Simulation summary

HfGeSi4N8 (space group I-4)
functional: GFN1-xTB (tight binding)
volume: 11.3 Å³ per atom

Zn6SeTe5 (space group C2)
functional: Stillinger-Weber (force field)
lowest optical phonon at the zone centre (negative if imaginary): 70.54 cm⁻¹

full-Heusler Pd2LiGe, point defect Co_{Pd}, 1 out of 16
functional: PET-OMat-S (machine-learned potential)
substitution energy: 0.96 eV

ordered InGa0.5Al0.5O3 (space group P-6m2), point defect Mg_{In}, doped with 16.7% magnesium
functional: DFT-PBEsol
remark: doubtful
net spin moment of the cell: 0.126 μB
largest spin moment on one atom: 0.027 μB

ordered Mg0.75Zn0.25O (space group Pm-3m)
functional: DFT (r2SCAN)
volume: 9.4 Å³ per atom

Sr2PtAgAs2 (strontium platinum silver arsenide) (space group P-6m2)
functional: PET-OMat-S (machine-learned potential)
remark: without LO-TO splitting
highest zone-center phonon frequency: 192 cm⁻¹

φ-AgIn2 (space group I4/mcm), neutral In-on-Ag antisite, 24-atom cell, Ag-rich
functional: DFT-PBE
formation energy: 0.44 eV

cadmium indium sulfide (CdIn2S4) (space group Ama2)
functional: DFT (r2SCAN)
lattice constant a: 8.074 Å
lattice constant b: 8.084 Å
lattice constant c: 11.26 Å
density: 4.250 g/cm³
mean distance to the nearest neighbour: 2.467 Å
mean distance from In to its 4 nearest neighbours: 2.489 Å
observed: CdIn2S4 (Fd-3m): density 5 g/cm³

LuScTa2O8 (lutetium scandium tantalum oxide) (space group C2), neutral point defect V_{Ta} (site 1 of 2), 24-atom simulation cell, with respect to the elemental phases
functional: SevenNet-l3i5 (machine-learned potential)
formation energy: 16.22 eV

TiWTa4Al18 (space group Cmmm), neutral Ta vacancy (site 2 of 2), 48-atom cell, from the pure elements
functional: DFT (r2SCAN)
remark: doubtful: it includes the strain energy of another functional's geometry
formation energy: 1.91 eV

(11-20)-oriented InGaAsBi surface (space group R3m), slab thickness = 6.6 Å
functional: DFT (r2SCAN)
electron affinity: 4.36 eV

(001)-oriented rock-salt rubidium chloride surface (space group Fm-3m), slab thickness = 6.5 Å
functional: vdW-DF-cx
electron affinity: 0.35 eV
observed: RbCl (Fm-3m): electron affinity 0.5 eV (film, photoelectric yield with synchrotron radiation)

(110)-oriented TiGeSi surface (space group F222), slab thickness = 4.2 Å
functional: DFT-PBE
density of states within about 0.2 eV of the Fermi level: 0.471 states/eV per atom

ordered NiGe0.5Si0.5, film with its surfaces parallel to the (100) planes, ≈9 Å thick, Ge → Sn substitution at the outermost Ge sites
functional: DFT-PBEsol
density of states within about 0.2 eV of the Fermi level: 0.345 states/eV per atom

ordered Cd0.75Zn0.25Se0.5S0.5 (space group Pmm2)
functional: DFT (LDA)
energy of mixing from Cd3ZnSe4 and Cd3ZnS4 in the Pmm2 structure: 8.084 meV/atom

CaMgTe2 (calcium magnesium telluride) (space group P3m1)
functional: DFT-PBEsol
lattice constant a: 4.736 Å
lattice constant c: 7.834 Å
density: 3.487 g/cm³
mean distance to the nearest neighbour: 2.845 Å
shortest distance between two atoms: 2.775 Å

NaCl-type hafnium carbide
functional: DFT-PBE
bulk modulus: 235 GPa
observed: bulk modulus 242 GPa (room-temperature experiment of Brown et al. 1966)

TiSnS2Te2 (space group P3m1), As substituting for S (next to 3 Sn), 1 in 8
functional: r2SCAN+D3(BJ)
lattice constant a: 3.728 Å
lattice constant c: 12.86 Å
mean distance from the doped site to its 3 nearest neighbours: 2.636 Å
change in volume per atom: 0.435 %

La2LuYO6 (lanthanum lutetium yttrium oxide) (space group Pm), neutral point defect V_{La} (site 1 of 2), supercell of 30 atoms
functional: r2SCAN+D3(BJ)-ATM
calculated widest gap near the Fermi level: 3.874 eV
calculated gap between filled and empty levels: 0.096 eV

silver (Ag) (space group R-3m), (11-20) face, slab thickness = 7.2 Å
functional: DFT (r2SCAN)
remark: doubtful: the k-mesh, or the interpolation on it, may be too coarse
work function: 4.09 eV
observed: Ag (phase not stated): work function 4.26 eV (polycrystal, not well substantiated, photoelectric)

ordered Hf0.25Zr0.25Ti0.5O2 (space group P2), neutral point defect V_{O} (site 1 of 4), 24-atom simulation cell, with respect to the elemental phases
functional: DFT-PBEsol
formation energy: 5.97 eV

(100)-oriented ordered Hf0.5Zr0.5Al3 surface (space group I4mm), slab thickness = 9.9 Å
functional: DFT-PBEsol
work function: 4.32 eV

BaSrHf2O6 (space group P4/mmm)
functional: HSE06@PBE
calculated band gap: 5.40 eV

Hg3Te2Br2 (space group I213), neutral Br-on-Te antisite, 28-atom cell
functional: DFT (LDA)
calculated widest gap near the Fermi level: 1.352 eV
calculated gap between filled and empty levels: 0.000 eV
observed: undoped Hg3Te2Br2 (I213): band gap 2.5 eV